{"compound": "IrSe2", "space_group": "P4_2/mnm", "method": "rev-vdW-DF2", "volume per atom [A^3/atom]": 21.1, "experiment": "IrSe2 (Pnma): volume = 19.35 Å³/atom (diffraction)"}
{"compound": "Mg2Pb2SnS5", "space_group": "R3m", "system": "at 2 GPa", "method": "HSE06", "volume per atom [A^3/atom]": 21.9}
{"compound": "Y4Se3SCl4", "space_group": "Fmm2", "method": "r2SCAN+D3(BJ)", "volume per atom [A^3/atom]": 28.1}
{"compound": "AgTi5", "space_group": "P-6m2", "method": "r2SCAN", "volume per atom [A^3/atom]": 17.3}
{"compound": "Bi2Si2O7", "space_group": "C2/m", "system": "at 3 GPa", "method": "PBEsol", "volume per atom [A^3/atom]": 13.5}
{"compound": "SbAsTe3", "space_group": "Cm", "method": "r2SCAN+D3(BJ)", "volume per atom [A^3/atom]": 31.4}
{"compound": "anti-rutile Ti2N", "method": "r2SCAN", "volume per atom [A^3/atom]": 12.3, "experiment": "volume = 12.37 Å³/atom (diffraction)"}
{"compound": "PdAlSn", "space_group": "F-43m", "method": "r2SCAN", "volume per atom [A^3/atom]": 19.5}
{"compound": "CaHg2Zn2Te5", "space_group": "R3m", "method": "PBE0-1/3", "volume per atom [A^3/atom]": 33.9}
{"compound": "rock-salt CaO", "space_group": "Fm-3m", "system": "uniaxially strained by +1.6% along [110]", "method": "rigid-ion Morse (force field)", "volume per atom [A^3/atom]": 13.7, "experiment": "unstrained CaO (Fm-3m): volume = 13.97 Å³/atom (293 K, diffraction)"}
{"compound": "Bi2O2Se", "space_group": "I4/mmm", "system": "+2% (100) biaxial strain", "method": "LDA", "volume per atom [A^3/atom]": 18.6, "experiment": "unstrained Bi2O2Se (I4/mmm): volume = 18.49 Å³/atom (diffraction)"}
{"compound": "Ca3BAsO3", "space_group": "P6_3/mmc", "method": "r2SCAN+D4", "volume per atom [A^3/atom]": 16.7}
{"compound": "ordered Hg0.5Zn0.5PbAs2", "space_group": "I-4", "method": "PET-OMat-S (machine-learned potential)", "volume per atom [A^3/atom]": 29.6}
{"compound": "FeCoSn4", "space_group": "I422", "method": "r2SCAN", "volume per atom [A^3/atom]": 19.0}
{"compound": "Li2CdSnTeSe3", "space_group": "Cm", "method": "MACE-MPA-0 (machine-learned potential)", "volume per atom [A^3/atom]": 28.6}
{"compound": "Pt2InSn", "space_group": "P4/mmm", "method": "LDA", "volume per atom [A^3/atom]": 17.5}